{"compound": "chalcopyrite LiInSe2", "space_group": "I-42d", "measured": "LiInSe2 (Pna21): band gap = 2.85 eV, band gap = 2.86 eV; LiInSe2 (orthorhombic, Pna21): density = 4.47 g/cm³", "method": "HSE06+D3", "calculated lowest direct bandgap [eV]": 2.72, "calculated band gap with SOC [eV]": 2.59, "mass density [g cm⁻³]": 4.70, "formation energy with respect to competing phases [meV per atom]": -46}
{"compound": "trigonal CdGe2I6", "space_group": "P-31m", "method": "HSE", "calculated lowest direct bandgap [eV]": 2.97}
{"compound": "rhombohedral CuTaO3 (copper tantalum oxide)", "space_group": "R-3c", "measured": "band gap = 2.23 eV (powder, diffuse reflectance)", "method": "HSE", "calculated lowest direct bandgap [eV]": 2.14}
{"compound": "monoclinic Na3SbO4", "space_group": "P2/c", "method": "HSE", "calculated lowest direct bandgap [eV]": 4.15}
{"compound": "β-KSiH3", "method": "HSE", "calculated lowest direct bandgap [eV]": 3.30, "mass density [g cm⁻³]": 1.42, "formation energy with respect to competing phases [meV per atom]": 32}
{"compound": "Mg2Al2Se4S", "space_group": "P-3m1", "method": "HSE", "calculated lowest direct bandgap [eV]": 2.35}
{"compound": "monoclinic Ba2Cu2ThS5 (barium copper thorium sulfide)", "space_group": "C2/m", "method": "r²SCAN", "calculated lowest direct bandgap [eV]": 1.25}
{"compound": "LiVCl4", "space_group": "P2/c", "method": "HSE", "calculated lowest direct bandgap [eV]": 2.65}
{"compound": "NdCu3S3", "space_group": "P-31m", "method": "HSE", "remark": "4f levels left out", "calculated lowest direct bandgap [eV]": 2.37, "calculated band gap with SOC [eV]": 2.04}
{"compound": "Cd3Se2S", "space_group": "Cc", "method": "HSE", "calculated lowest direct bandgap [eV]": 1.64, "mass density [g cm⁻³]": 5.26, "formation energy with respect to competing phases [meV per atom]": 4}
{"compound": "rhombohedral Ba3(AsO4)2", "space_group": "R-3m", "method": "HSE", "calculated lowest direct bandgap [eV]": 6.57}
{"compound": "monoclinic SrWN3 (strontium tungsten nitride)", "space_group": "P21/c", "method": "r²SCAN", "calculated lowest direct bandgap [eV]": 1.41}
{"compound": "AgHgF6", "space_group": "P-1", "method": "HSE", "calculated lowest direct bandgap [eV]": 1.48}
{"compound": "zinc blende BePo", "method": "r²SCAN", "calculated lowest direct bandgap [eV]": 2.21}
{"compound": "tetragonal CuHg2AlTe4 (copper mercury aluminum telluride)", "space_group": "I-42m", "method": "HSE", "calculated lowest direct bandgap [eV]": 0.98, "calculated band gap with SOC [eV]": 0.71}
{"compound": "orthorhombic RbCuHfSe3 (rubidium copper hafnium selenide)", "space_group": "Cmcm", "measured": "band gap = 1.2 eV (powder, diffuse reflectance)", "method": "HSE", "calculated lowest direct bandgap [eV]": 1.16}